{"formula": "BaLa", "sg": "P6̄m2", "case": "on the lattice of BaSr", "xc": "r2SCAN meta-GGA", "DOS within ~0.2 eV of EF [states/eV per atom]": 2.401, "mean magnitude of the group velocity on the Fermi surface [10⁵ m/s]": 1.711, "unscreened plasma energy averaged over polarisation directions [eV]": 1.958, "Drude ħω_p (ab-plane component) [eV]": 1.733, "directionally averaged resistivity–mean free path product [10⁻¹⁶ Ω m²]": 26.34, "ρλ perpendicular to the c-axis [10⁻¹⁶ Ω m²]": 37.83}
{"formula": "fct CoPt", "case": "+1% uniaxial strain along [001]", "expt.": "CoPt (P4/mmm): ordered moment 1.7 μB (for Co, on a powder)", "xc": "optB88-vdW", "DOS within ~0.2 eV of EF [states/eV per atom]": 1.134, "mean magnitude of the group velocity on the Fermi surface [10⁵ m/s]": 3.838, "DOS spin polarization near EF [%]": -63.68, "highest spin moment of any atom [μ_B]": 1.843, "strain-induced change in total energy [meV/atom]": 0.872, "uniaxial stress (tension positive) [GPa]": 2.067}
{"formula": "HfNb2S6", "sg": "P-31m", "xc": "TM", "DOS within ~0.2 eV of EF [states/eV per atom]": 0.547}
{"formula": "HgNi", "sg": "Pm-3m", "case": "-1.5% biaxial strain in the (001) plane", "xc": "HISS", "DOS within ~0.2 eV of EF [states/eV per atom]": 0.357, "mean magnitude of the group velocity on the Fermi surface [10⁵ m/s]": 9.591, "strain-induced change in total energy [meV/atom]": -0.735, "average in-plane stress (σxx + σyy)/2 (tensile > 0) [GPa]": -0.019}
{"formula": "HfTe₂ (hafnium ditelluride)", "sg": "P6₃mc", "xc": "LDA (VWN)", "DOS within ~0.2 eV of EF [states/eV per atom]": 0.292}
{"formula": "GeSb (germanium antimonide)", "sg": "Fm3̄m", "case": "on the lattice of AuSb", "xc": "DFT (PBEsol)", "DOS within ~0.2 eV of EF [states/eV per atom]": 0.464, "unscreened plasma energy averaged over polarisation directions [eV]": 11.34, "directionally averaged resistivity–mean free path product [10⁻¹⁶ Ω m²]": 6.046}
{"formula": "YZrNi₄Al₂", "sg": "P6̄m2", "xc": "WC", "DOS within ~0.2 eV of EF [states/eV per atom]": 0.720}
{"formula": "NbPt", "sg": "P4/nmm", "case": "on the lattice of WPt", "xc": "r2SCAN meta-GGA", "DOS within ~0.2 eV of EF [states/eV per atom]": 0.542, "mean magnitude of the group velocity on the Fermi surface [10⁵ m/s]": 5.586, "unscreened plasma energy averaged over polarisation directions [eV]": 6.060, "Drude ħω_p (ab-plane component) [eV]": 6.463, "c-axis Drude plasma frequency [eV]": 5.162, "directionally averaged resistivity–mean free path product [10⁻¹⁶ Ω m²]": 8.888}
{"formula": "TaCuPtPd", "sg": "I-4m2", "xc": "HISS", "DOS within ~0.2 eV of EF [states/eV per atom]": 0.726, "mean magnitude of the group velocity on the Fermi surface [10⁵ m/s]": 2.790}
{"formula": "WMo₂", "sg": "P1̄", "case": "+1.5% biaxial strain in the (010) plane", "xc": "DFT-LDA", "DOS within ~0.2 eV of EF [states/eV per atom]": 0.597}
{"formula": "HfAlSi", "sg": "Fdd2", "xc": "r2SCAN+SOC", "DOS within ~0.2 eV of EF [states/eV per atom]": 0.625}
{"formula": "Nb₄AlSiC₂", "sg": "P6̄m2", "xc": "HISS+SOC", "DOS within ~0.2 eV of EF [states/eV per atom]": 0.255}
{"formula": "Ba₂CuAuO₄", "sg": "P4/mmm", "xc": "mBEEF", "DOS within ~0.2 eV of EF [states/eV per atom]": 0.735, "DOS spin polarization near EF [%]": 1.25, "highest spin moment of any atom [μ_B]": 0.244}
{"formula": "La₂AlTe", "sg": "Cmcm", "xc": "DFT (PBEsol)", "DOS within ~0.2 eV of EF [states/eV per atom]": 0.862, "Hill shear modulus [GPa]": 26.56, "modulus of elasticity (Hill average) [GPa]": 68.45, "Poisson's ratio from the Hill-averaged bulk and shear moduli": 0.289, "isotropic aggregate VP [km s⁻¹]": 3.929, "speed of sound (shear waves, polycrystal) [km s⁻¹]": 2.142}
{"formula": "Cu₂Ge₃S₂Se₃", "sg": "R3m", "case": "at 0.5 GPa", "xc": "mTASK", "DOS within ~0.2 eV of EF [states/eV per atom]": 0.454}
{"formula": "Ta2VRh", "sg": "P4/mmm", "xc": "HSE06 hybrid DFT", "DOS within ~0.2 eV of EF [states/eV per atom]": 0.651, "mean magnitude of the group velocity on the Fermi surface [10⁵ m/s]": 3.946}
{"formula": "HfPt₂Ga", "sg": "P6₃/mmc", "case": "+1.5% biaxial strain in the (11-20) plane", "xc": "HSE06 hybrid DFT", "DOS within ~0.2 eV of EF [states/eV per atom]": 0.301, "strain-induced change in total energy [meV/atom]": 7.608, "average in-plane stress (σxx + σyy)/2 (tensile > 0) [GPa]": 4.561}
{"formula": "ZrPd2Zn3", "sg": "P4mm", "case": "on the lattice of TiPd2Zn3", "xc": "DFT (PBEsol)", "DOS within ~0.2 eV of EF [states/eV per atom]": 0.608}
{"formula": "Ag2NiSi", "sg": "P63/mmc", "xc": "r2SCAN+rVV10", "DOS within ~0.2 eV of EF [states/eV per atom]": 0.443}
{"formula": "CaPtAs", "sg": "P6̄m2", "xc": "DFT (PBEsol)", "DOS within ~0.2 eV of EF [states/eV per atom]": 0.439, "unscreened plasma energy averaged over polarisation directions [eV]": 5.103, "Drude ħω_p (ab-plane component) [eV]": 5.746, "c-axis Drude plasma frequency [eV]": 3.476, "directionally averaged resistivity–mean free path product [10⁻¹⁶ Ω m²]": 13.73, "ρλ perpendicular to the c-axis [10⁻¹⁶ Ω m²]": 11.73}
{"formula": "HfVC", "sg": "Pmn21", "xc": "HSE06 hybrid DFT", "DOS within ~0.2 eV of EF [states/eV per atom]": 0.528}
{"formula": "LaAlSi", "sg": "P6̄m2", "case": "on the lattice of LaAlGe", "xc": "r2SCAN meta-GGA", "DOS within ~0.2 eV of EF [states/eV per atom]": 0.238}
{"formula": "Mg₂ScSn", "sg": "P4/mmm", "case": "at 2 GPa", "xc": "HISS", "DOS within ~0.2 eV of EF [states/eV per atom]": 0.274, "mean magnitude of the group velocity on the Fermi surface [10⁵ m/s]": 8.515}
{"formula": "Mo2Ag2Cu", "sg": "I4mm", "case": "+2.4% uniaxial strain along [001]", "xc": "HSE06 hybrid DFT", "DOS within ~0.2 eV of EF [states/eV per atom]": 0.583, "strain-induced change in total energy [meV/atom]": 2.888, "uniaxial stress (tension positive) [GPa]": 0.782}